EuPbTe<sub>2</sub> [R-3m]; PBE; a-axis length: 4.647 angstrom; c: 22.86 angstrom
AlIn3As4 [P-43m], Cd substituting for In, 1 in 12; PBEsol; a-axis length: 5.978 angstrom; ⟨d⟩ from the doped site to its 4 NNs: 2.610 angstrom; atomic volume change ΔΩ/Ω<sub>0</sub>: -0.208 %
tantalum nickel sulfide [Cmcm]; PBE+D3(BJ); a-axis length: 3.365 angstrom; unit cell dimension b: 11.99 angstrom; c: 15.01 angstrom [observed: a = 3.415, b = 12.146, c = 15.097 Å (orthorhombic, earlier experimental structure determination, on the paper's own axes)]
Bi<sub>3</sub>La<sub>5</sub> [P6<sub>3</sub>/mcm], point defect Sn<sub>Bi</sub>, 16.7% Sn-doped; PBEsol; a-axis length: 9.575 angstrom; c: 6.621 angstrom; ⟨d⟩ from the doped site to its 11 NNs: 3.495 angstrom; atomic volume change ΔΩ/Ω<sub>0</sub>: -0.157 %
S<sub>2</sub>Se<sub>2</sub>TaW [P3m1], point defect As<sub>Se</sub> (next to 3 W), 1 out of 8; PBE+D3(BJ); a-axis length: 3.295 angstrom; c: 12.27 angstrom; ⟨d⟩ from the doped site to its 3 NNs: 2.559 angstrom; atomic volume change ΔΩ/Ω<sub>0</sub>: -0.574 %
VCo2Sn [Fm-3m], Pb substituting for Sn, 1 in 8; PBE; a-axis length: 6.034 angstrom; ⟨d⟩ from the doped site to its 8 NNs: 2.664 angstrom; atomic volume change ΔΩ/Ω<sub>0</sub>: 0.685 %
2H-aluminum phosphide; PBEsol; a-axis length: 3.868 angstrom; c: 6.341 angstrom
chalcopyrite copper aluminum diselenide; PBEsol; a-axis length: 5.562 angstrom; c: 11.04 angstrom; mass density: 4.835 g/cm^3; mean nearest-neighbour (NN) spacing: 2.398 angstrom; shortest interatomic distance d<sub>min</sub>: 2.394 angstrom [observed: a = 5.617, c = 10.92 Å (chalcopyrite, 298 K), density 4.7 g/cm³ (chalcopyrite)]
CIn<sub>2</sub>S [R3m]; PBE; a-axis length: 3.840 angstrom; c: 20.11 angstrom
AgS<sub>3</sub>Ta [Cmcm]; PBE; a-axis length: 3.393 angstrom; unit cell dimension b: 14.31 angstrom; c: 7.778 angstrom; mass density: 6.770 g/cm^3; mean nearest-neighbour (NN) spacing: 2.502 angstrom; shortest interatomic distance d<sub>min</sub>: 2.447 angstrom [observed: a = 3.376, b = 14.061, c = 7.749 Å (diffraction, on the paper's own axes); AgS3Ta (phase not stated): density 6.82 g/cm³ (orthorhombic, layered)]
tetragonal zirconium oxysulfide; PBE; a-axis length: 3.610 angstrom; c: 6.391 angstrom
GaIn<sub>3</sub>Se<sub>4</sub> [Cm]; PBE+D3(BJ); a-axis length: 16.62 angstrom; unit cell dimension b: 3.965 angstrom; c: 6.886 angstrom; mass density: 5.394 g/cm^3; mean nearest-neighbour (NN) spacing: 2.588 angstrom; lattice angle β of the conventional cell: 97.92 °